Computed values

Crystal & Symmetry & Method & Magnetic moment per atom [Bohr magnetons per atom] & experiment \\
\hline
Co₃NaO₆ & C2/m & r2SCAN & 0.00 & - \\
F₄KSn & P4/mmm & PBE & 0.00 & - \\
K5Na3Pt4As8 & Pmm2 & r2SCAN+rVV10 & 0.00 & - \\
Ti4Fe5Co7 & P-43m & r2SCAN & 1.39 & - \\
Be₂FeLiO₄ & I2₁2₁2₁ & r2SCAN+U & 0.00 & - \\
As₂CdCsFe & P4/nmm & r2SCAN & 0.00 & - \\
NiSi₃Y & Cmmm & PBE & 0.00 & - \\
ordered Ba₀.₂₅Ca₀.₇₅Se & Pm3̄m & r2SCAN & 0.00 & - \\
NaLi3Au2Bi2 & Pm & PBE & 0.00 & - \\
Bi₂MnZr₆ & P6̄2m & r2SCAN & 0.00 & - \\
FeMnPRh & I4̄ & r2SCAN & 1.60 & - \\
O₆Sb₂Tl & P3̄1m & r2SCAN & 0.00 & - \\
Lu₄O₄SeTe & P4/mmm & rev-vdW-DF2 & 0.00 & - \\
CsORb & R3̄m & rev-vdW-DF2 & 0.00 & - \\
AcBiI₅La & C2/m & r2SCAN+D4 & 0.00 & - \\
Al₂MgSb₂Te & Imm2 & HSEsol & 0.00 & - \\
Al₃BaGe₃ & Pm3̄n & r2SCAN & 0.00 & - \\
Fe5SiB2 & I4/mcm & PBE & 1.08 & net moment = 1.13 μB/atom (at 5 K, from the magnetisation in 5 T, on a polycrystal) \\
BF₄Li & I4₁/a & r2SCAN0 & 0.00 & - \\
BiCs₂NpO₆ & Fm3̄m & r2SCAN & 0.00 & - \\
Cl₂Mo & C2/m & r2SCAN+U+rVV10 & 1.33 & - \\
Na2Cd2Si2O7 & C2 & r2SCAN & 0.00 & - \\
Ga₄Hf₄TaY & P4/m & r2SCAN & 0.00 & - \\
BBa₂C₃N₃ & R3m & PBEsol & 0.00 & - \\